First-principles data

When NaLaHfTiO6 [F-43m] is calculated with DFT-PBE (remark: doubtful), the electron effective mass is 0.67 m_0.
We ran MS2 on Cs3LaBr6 [Fm-3m] (on the lattice of Cs3YBr6) and found that its calculated band gap Eg is 4.88 eV.
We ran MACE-MPA-0 (machine-learned potential) on LiCuBi2S6 [R3] (-1.2% biaxial strain in the (0001) plane) and found that its average volume per atom is 21.5 A^3/atom.
We ran rev-vdW-DF2 on Si2O3H2 [R-3] (-1.2% uniaxial strain along [0001]) and found that its average volume per atom is 12.4 A^3/atom. Experiment gives unstrained Si2O3H2 (R-3) a volume of 12.79 Å³/atom (100 K, diffraction).
We ran DFT-PBEsol on ordered Ga0.25Al0.75N [Cm] (-0.5% biaxial strain in the (001) plane) and found that its hole effective mass mh* harmonically averaged over directions is 0.687 m_0, its strain energy per atom is 0.685 meV/atom and its mean in-plane normal stress in the tension-positive convention is -1.942 GPa.
When vacancy-ordered double perovskite cesium hexachlorostannate [Fm-3m] (-3% biaxial strain in the (001) plane, other dimensions held) is calculated with HSE06@PBE, the calculated band gap Eg is 3.80 eV. In the lab, unstrained Cs2SnCl6 (Fm-3m) shows an optical gap of 4.66 eV (diffuse reflectance).
We ran PBE+D3 on lithium auride [R-3m] (remark: doubtful: it includes the strain energy of another functional's geometry) and found that its total-energy difference E − E_P2/m is 79.32 meV/atom.
When CoAgCu3 [Imm2] (-1% uniaxial strain along [010]) is calculated with DFT-PBE, the electronic density of states near the Fermi level (within about 0.2 eV) is 0.905 states/eV per atom, the spin polarization near the Fermi level is -65.14 %, the highest spin magnetic moment among all atomic sites is 1.617 Bohr magnetons, the strain energy per atom is 0.121 meV/atom and the uniaxial tensile stress (negative in compression) is -0.337 GPa.
When TiNbN2 [P2/m] is calculated with PET-OMat-S (machine-learned potential), the lowest zone-center optical phonon frequency (negative if imaginary) is -85.88 cm-1.
When NiAsSe3 [C2/m] is calculated with rev-vdW-DF2, the shortest Se–X distance (X in the first shell) is 2.410 angstrom and the longest Se–X distance (X = first-shell neighbor) is 2.683 angstrom.
When Ga4NAs3 [Cmmm] is calculated with DFT-PBE, the longest Ga–X distance (X = first-shell neighbor) is 2.681 angstrom.
We ran DFT-r2SCAN on zinc oxide [P4_2/mnm] and found that its electron effective mass is 0.20 m_0. When ZnO (hexagonal, P63mc) is measured, the electron mass is 0.27 m_e (300 K).